## Ga5N4As (space group Imm2), on the lattice of Al5N4As
HISS results
density of states within about 0.2 eV of the Fermi level: 0.035 states/eV per atom

## SnGe (space group C2/m)
r2SCAN+rVV10 results
density of states within about 0.2 eV of the Fermi level: 0.013 states/eV per atom

## SnAgLu (space group P6_3mc)
WC results
density of states within about 0.2 eV of the Fermi level: 0.164 states/eV per atom

## Cr3N (space group P6_322), -1.5% biaxial strain in the (0001) plane
r2SCAN+rVV10 results
density of states within about 0.2 eV of the Fermi level: 0.860 states/eV per atom
energy relative to the unstrained cell: 7.041 meV/atom
mean in-plane stress, positive in tension: -8.003 GPa

## Cu3AsSe3S (space group R3m), at 4 GPa
DFT-LDA results
density of states within about 0.2 eV of the Fermi level: 0.325 states/eV per atom

## CoNiSi2 (space group P4mm)
DFT (r2SCAN) results
density of states within about 0.2 eV of the Fermi level: 0.498 states/eV per atom
mean Fermi velocity: 3.211 10⁵ m/s
Drude plasma energy (mean over directions): 4.112 eV
Drude plasma energy (in the basal plane): 3.861 eV
Drude plasma energy (along c): 4.572 eV
resistivity times mean free path, ρλ (mean over directions): 12.99 10⁻¹⁶ Ω m²

## Rh4TiMg3 (space group P4/mmm)
TM results
density of states within about 0.2 eV of the Fermi level: 0.383 states/eV per atom

## Ti3VSi2Ge2 (space group Pm)
hybrid DFT (HSE06) results
density of states within about 0.2 eV of the Fermi level: 0.412 states/eV per atom

## WMoO5 (space group I4mm)
DFT-LDA results
density of states within about 0.2 eV of the Fermi level: 0.396 states/eV per atom

## TaGe2 (space group Fddd)
r2SCAN+SOC results
density of states within about 0.2 eV of the Fermi level: 0.301 states/eV per atom

## Cu2Mg2Ba (space group I4/mmm)
DFT (r2SCAN) results
density of states within about 0.2 eV of the Fermi level: 0.524 states/eV per atom

## Ag4Ni4Ge (space group I4/mmm)
HISS results
remark: doubtful: it relaxed to a cell whose proportions differ from the given one's by over 8%
density of states within about 0.2 eV of the Fermi level: 0.239 states/eV per atom
spin polarisation near the Fermi level: -4.35 %
largest spin moment on one atom: 1.011 μB

## In2Au3Mg (space group P-3m1), on the lattice of MgRh3In2
hybrid DFT (HSE06) results
density of states within about 0.2 eV of the Fermi level: 0.227 states/eV per atom

## Al2AuPt3Y2 (space group P3m1)
DFT-LDA results
density of states within about 0.2 eV of the Fermi level: 0.528 states/eV per atom

## NiRu3Ti2 (space group R-3m)
vdW-DF3-opt1 results
density of states within about 0.2 eV of the Fermi level: 1.216 states/eV per atom

## Ti2Ge (space group I4/mmm)
BEEF-vdW results
density of states within about 0.2 eV of the Fermi level: 0.710 states/eV per atom
mean Fermi velocity: 2.177 10⁵ m/s
Drude plasma energy (mean over directions): 2.490 eV
Drude plasma energy (in the basal plane): 2.143 eV
Drude plasma energy (along c): 3.069 eV
resistivity times mean free path, ρλ (mean over directions): 21.98 10⁻¹⁶ Ω m²

## V3B4 (space group Immm)
r2SCAN+rVV10+SOC results
density of states within about 0.2 eV of the Fermi level: 0.380 states/eV per atom

## NiTaTi2 (space group P4/mmm)
rVV10 results
density of states within about 0.2 eV of the Fermi level: 0.977 states/eV per atom
mean Fermi velocity: 2.732 10⁵ m/s

## Ru2SrGeAs (space group I4mm), +2% biaxial strain in the (001) plane
hybrid DFT (HSE06) results
density of states within about 0.2 eV of the Fermi level: 0.359 states/eV per atom
energy relative to the unstrained cell: 11.95 meV/atom
mean in-plane stress, positive in tension: 5.059 GPa

## L12 Au3Pt
r2SCAN+SOC results
density of states within about 0.2 eV of the Fermi level: 0.461 states/eV per atom
mean Fermi velocity: 6.864 10⁵ m/s

## RuCa2N2 (space group I4/mmm)
DFT-LDA results
density of states within about 0.2 eV of the Fermi level: 0.548 states/eV per atom

## RuWSi2 (space group P-6m2)
BEEF-vdW results
density of states within about 0.2 eV of the Fermi level: 0.495 states/eV per atom
mean Fermi velocity: 3.786 10⁵ m/s

## TaSnTiSe6 (space group P3m1), +2% biaxial strain in the (10-10) plane
vdW-DF-C09 results
density of states within about 0.2 eV of the Fermi level: 0.338 states/eV per atom

## AlCu2Pt (space group I-4m2)
AM05 results
density of states within about 0.2 eV of the Fermi level: 0.334 states/eV per atom
mean Fermi velocity: 7.906 10⁵ m/s

## L12 Ni3Ti (space group Pm-3m)
PBEsol+SOC results
density of states within about 0.2 eV of the Fermi level: 0.508 states/eV per atom

## gamma′-AlNi3, +3.6% biaxial strain in the (110) plane, other dimensions held
hybrid DFT (HSE06) results
density of states within about 0.2 eV of the Fermi level: 0.262 states/eV per atom
spin polarisation near the Fermi level: 18.14 %
largest spin moment on one atom: 0.570 μB
energy relative to the unstrained cell: 35.28 meV/atom
mean in-plane stress, positive in tension: 12.75 GPa
experiment: unstrained AlNi3 (cubic Cu3Au type (L1_2), Pm-3m): ordered moment 0.075 μB (for Ni, magnetisation)

## Ga3RhIr2Mg3 (space group P-62m)
DFT (r2SCAN) results
density of states within about 0.2 eV of the Fermi level: 0.352 states/eV per atom

## RuTi3CN3 (space group R3m), on the lattice of Ti3NbCN3
optPBE-vdW results
density of states within about 0.2 eV of the Fermi level: 0.508 states/eV per atom

## Al2Co3Ge2 (space group Immm)
DFT (r2SCAN) results
density of states within about 0.2 eV of the Fermi level: 0.413 states/eV per atom

## SnAgSr (space group P6_3/mmc)
DFT (PBEsol) results
remark: doubtful
density of states within about 0.2 eV of the Fermi level: 0.709 states/eV per atom

## SnNi2Ba2SbGe4 (space group Amm2), on the lattice of Ba2Pt2SnSbGe4
hybrid DFT (HSE06) results
density of states within about 0.2 eV of the Fermi level: 0.323 states/eV per atom

## RhV7 (space group Im-3m)
WC results
density of states within about 0.2 eV of the Fermi level: 1.239 states/eV per atom